Computed values

ordered MoS1.25Se0.75 [P3m1], biaxially strained by -1% in the (0001) plane; r2SCAN+D3(BJ); softest optical mode frequency at q = 0 (negative if unstable) 19.15 cm-1
L12-ordered Fe3Pt, uniaxial strain ε = +2% along [001]; DFT (PBE); N(E) within ~0.2 eV of EF 1.117 states/eV per atom; spin polarization near the Fermi level -42.63 %; largest local magnetic moment (spin contribution) 2.624 Bohr magnetons; vs observed: unstrained Fe3Pt (Pm-3m): ordered moment = 2.7 μB (for Fe)
Fe4Co3Pt [P4/mmm]; PET-OMat-S (machine-learned potential) (remark: without LO-TO splitting); highest optical phonon frequency at Γ 276 cm-1
PtS2 [P-3m1], uniaxial strain ε = -1.6% along [1-100]; PET-MAD-S 1.6+D3(BJ) (machine-learned potential) (remark: doubtful: it relaxed to a cell whose proportions differ from the given one's by over 8%); softest optical mode frequency at q = 0 (negative if unstable) 302.5 cm-1
LiSrLaZr3O9 [P3m1]; SevenNet-0 (machine-learned potential); formation energy from the elements -3.13 eV/atom
Na2SbNbO6 [P4/mmm]; DFT (PBEsol); hole conductivity effective mass (directional harmonic mean) 1.512 m_0
RbCa4AsO3 [P-6m2]; DFT (r2SCAN); crystallographic density Dx 2.779 g/cm^3; ⟨dNN⟩ 2.387 angstrom; cell length a 7.408 angstrom; lattice constant c 4.636 angstrom; ⟨d⟩ from the Rb site to its 12 NNs 3.179 angstrom
Nb3WO8 [C2/m], uniaxial strain ε = -0.75% along [010]; SevenNet-0 (machine-learned potential) (remark: doubtful: it relaxed to a cell whose proportions differ from the given one's by over 8%); average volume per atom 12.4 Å³ per atom
MgZnSi2O6 [C2/c]; DFT (PBEsol); average volume per atom 10.9 Å³ per atom
In2YAlN4 [Fmm2]; DFT (LDA); E − E(I-4 ordering) -14.10 meV per atom
FePdCo2 [P4/mmm]; DFT (PBEsol); N(E) within ~0.2 eV of EF 0.900 states/eV per atom; spin polarization near the Fermi level -68.64 %; largest local magnetic moment (spin contribution) 2.764 Bohr magnetons
GaAlO3 [R-3], +2.4% strain along [0001], no Poisson relaxation; DFT (LDA); electron effective mass m* 0.30 m_0
ordered NiIn0.5Al0.5 [P4/mmm]; MACE-MPA-0 (machine-learned potential); average volume per atom 13.9 Å³ per atom
LiGaS2 [P21], +3.6% strain along [100], no Poisson relaxation; DFT (PBEsol); ⟨dNN⟩ 2.298 angstrom; shortest Ga nearest-neighbour distance 2.212 angstrom; distance from gallium to the furthest atom in its first coordination sphere 2.412 angstrom
InGaAl2P4 [Cm], biaxially strained by -1.5% in the (001) plane; DFT (PBEsol); electron effective mass m* 0.34 m_0
RbAg3BrICl2 [P4/mmm]; PET-OMat-S (machine-learned potential) (remark: without LO-TO splitting); highest optical phonon frequency at Γ 248 cm-1
Bi2Te2S [R-3m], biaxially strained by +0.8% in the (0001) plane; PBE+D3(BJ); average volume per atom 30.7 Å³ per atom; vs observed: unstrained Bi2Te2S (R-3m): volume = 32.29 Å³/atom (diffraction)
LaYHf2O7 [Imma], -0.5% biaxial strain in the (100) plane; SevenNet-l3i5 (machine-learned potential); ΔE vs. the undeformed cell 0.704 meV per atom; mean in-plane normal stress in the tension-positive convention -1.617 GPa
BaSrZr2O6 [Amm2], uniaxial strain ε = -0.5% along [001]; HSE06@PBE; calculated smallest valence-to-conduction band gap at the same k-point 5.478 eV
ordered Ge0.5Si0.5O2 [Fmmm], at 3 GPa; DFT (PBE); calculated bandgap energy 3.80 eV
Ni4MnAl3 [Im-3m]; SevenNet-0 (machine-learned potential); C44 77.48 GPa; Poisson's ratio (Voigt–Reuss–Hill average) 0.393
Al2PAs [P3m1]; DFT (r2SCAN); cell length a 3.943 angstrom; lattice constant c 19.32 angstrom; crystallographic density Dx 3.060 g/cm^3; ⟨dNN⟩ 2.398 angstrom; shortest Al nearest-neighbour distance 2.373 angstrom; distance from aluminum to the furthest atom in its first coordination sphere 2.456 angstrom
ordered Si0.5Ge0.5 [P21/m], biaxially strained by +1% in the (001) plane; GFN1-xTB (tight binding); softest optical mode frequency at q = 0 (negative if unstable) 70.31 cm-1
Sc2Co3Si5 [C2/c]; DFT (PBE); largest local magnetic moment (spin contribution) 0.240 Bohr magnetons